First-principles data

Compound  Symmetry  Case  Method  Remark  Result  experiment
ZrNbN2  P4/mmm, no. 123  -1% axial strain in the [110] direction  PET-OMat-S (machine-learned potential)  without LO-TO splitting  highest phonon wavenumber at q = 0 (without LO–TO splitting) 497 1/cm  -
CaNb5VO16  Amm2, no. 38  -  PBE+U  -  E_f -2.94 eV/atom  -
PbIn2Te4  -  sheet, on the lattice of PbBi2Te4  HSE  -  ionization energy 5.66 eV  -
Co5Pt2Cu  P3m1, no. 156  -  GGA-PBE  -  density of states N(E) averaged over approximately EF ± 0.2 eV 0.881 states/eV per atom; spin polarization near EF -62.04 %; maximum spin magnetic moment on a single atom 1.860 μ_B  -
Mo3SiC4  P-43m, no. 215  -  SevenNet-l3i5 (machine-learned potential)  -  volume 12.1 Å³ per atom  -
Ti3MoCN3  Amm2  -  MACE-MPA-0 (machine-learned potential)  -  Voigt–Reuss–Hill shear modulus 146.1 GPa; Young's modulus E in the Hill approximation 364.4 GPa  -
Pb3Ti3WO12  R3, no. 146  -  GGA-PBEsol  -  wavenumber of the lowest-lying optical phonon at the Brillouin zone centre (negative if imaginary) 53.31 1/cm  -
TlPbBr3  Pm-3m, no. 221  -  revPBE+D3(BJ)  -  volume 40.2 Å³ per atom  -
CoAg  P2/m, no. 10  -  LDA  -  magnetization M 0.82 μB/atom  -
defect chalcopyrite HgGa2Se4  -  -0.75% axial strain in the [001] direction  GGA-PBEsol  -  computed energy band gap 0.92 eV  unstrained HgGa2Se4 (I-4): band gap = 1.95 eV (300 K, unpolarized, optical absorption)
HgAgO  F-43m, no. 216  -  GGA-PBE  -  E_f 0.07 eV/atom  -
TiV3Co4Si4  Pm, no. 6  -  LDA  doubtful: it includes the strain energy of another functional's geometry  E_f -0.68 eV/atom  -
ScLuO3  P3m1, no. 156  -  SevenNet-l3i5+D3(BJ) (machine-learned potential)  -  volume 11.7 Å³ per atom  -
ZnGeAs2  R3m, no. 160  -  GGA-PBE  -  density of states N(E) averaged over approximately EF ± 0.2 eV 0.172 states/eV per atom; average vF 4.424 10⁵ m/s; relative energy E_rel (reference: I-42d structure) 57.74 meV atom⁻¹  -
In2NAs  P3m1  -  GGA-PBEsol  -  volume 21.3 Å³ per atom  -
diamond cubic Si  Fd-3m, no. 227  -  GGA-PBEsol  -  volume 20.1 Å³ per atom  volume = 20.02 Å³/atom (diffraction)
3R-ScCuO2  -  external pressure of 6 GPa  r²SCAN  doubtful  hole effective mass (harmonic mean over directions) 0.931 m_0  -
CuCl2  Pnnm  -3% biaxial strain in the (010) plane, other dimensions held  rev-vdW-DF2  -  density of states N(E) averaged over approximately EF ± 0.2 eV 0.464 states/eV per atom; spin polarization near EF -10.04 %; maximum spin magnetic moment on a single atom 0.413 μ_B; strain-induced change in total energy 10.76 meV atom⁻¹; mean in-plane stress σ∥ (positive = tensile) -2.282 GPa  CuCl2 (C2/m): ordered moment = 0.5 μB (for Cu, at 2 K, by neutron diffraction, on a powder)
K2Na3I5  I4/mmm  -  HSE  -  computed minimum vertical band gap 4.681 eV  -
PdNiGe2  Pmn21, no. 31  +1% axial strain in the [100] direction  GGA-PBEsol  -  density of states N(E) averaged over approximately EF ± 0.2 eV 0.264 states/eV per atom; strain-induced change in total energy 0.075 meV atom⁻¹; σ (uniaxial, tension positive) 0.388 GPa  -
ordered Mg0.5Zn0.5O  P3m1, no. 156  (0001)-plane biaxial strain: +3%, cell clamped out of plane  PET-MAD-S 1.6 (machine-learned potential)  -  strain-induced change in total energy 19.55 meV atom⁻¹; mean in-plane stress σ∥ (positive = tensile) 8.316 GPa  -
SnSi5C6  Pm, no. 6  -  MACE-MPA-0 (machine-learned potential)  without LO-TO splitting  highest phonon wavenumber at q = 0 (without LO–TO splitting) 837 1/cm  -
LuNbO2  R-3m, no. 166  -  revPBE  doubtful: it includes the strain energy of another functional's geometry  E_f -1.76 eV/atom  -
BiSbSeTe2  -  sheet, +1.6% uniaxial strain in its plane, at right angles to a shortest lattice vector  HSE06@PBE  doubtful  ionization energy 5.56 eV  -